Compound, Symmetry, System, Theory, Remark, Calculated VBM–CBM gap [eV], expt.
Ta5Cr, No. 12, uniaxial [001] strain of -2%, hybrid DFT (HSE06), -, 0.00, -
AlGa3S4Te2, No. 8, -, DFT-PBEsol, -, 1.96, -
Cd2Mg2S3Se, No. 25, -, optPBE-vdW, -, 1.68, -
RbAgS, No. 194, -, DFT (r2SCAN), -, 0.75, -
Na5BiF8, No. 12, same cell size and shape as Ag5BiF8, HSE12s+SOC, -, 5.46, -
rock-salt aluminum phosphide, -, -, TM, -, 0.00, "AlP (zincblende, F-43m): band gap 2.52 eV (300 K, indirect)"
TaNb2C3, P-62c, -, HSE12, -, 0.00, -
CdO (cadmium oxide), No. 225, +0.8% isotropic strain within the (001) plane, HISS, -, 1.79, unstrained CdO (Fm-3m): band gap 0.8 eV
AgSi, P21/m, -, r²SCAN+D3(BJ), -, 0.00, -
BaMg3Te4, No. 123, -, DFT-PBEsol, doubtful: the gap is so narrow that the bands may be crossed or inverted, 0.14, -
CsRbNaAlH6, No. 216, "(001) plane strained biaxially by +1%, remaining dimensions unchanged", DFT-PBEsol, -, 2.05, -
La2PtZnSi2, No. 187, -, WC, -, 0.00, -
MoNiGe2, No. 99, -, hybrid DFT (HSE06), -, 0.00, -
Zr2Te, No. 194, -, optPBE-vdW, -, 0.00, -
SrTiO3 (STO), No. 11, uniaxial [001] strain of -1.5%, hybrid DFT (HSE06), -, 5.82, "unstrained SrTiO3 (Pm-3m): band gap 3.2 eV (powder, photoelectrochemical photocurrent spectrum)"
Cs3Au3P2, R-3m, -, SCAN+rVV10, -, 1.28, -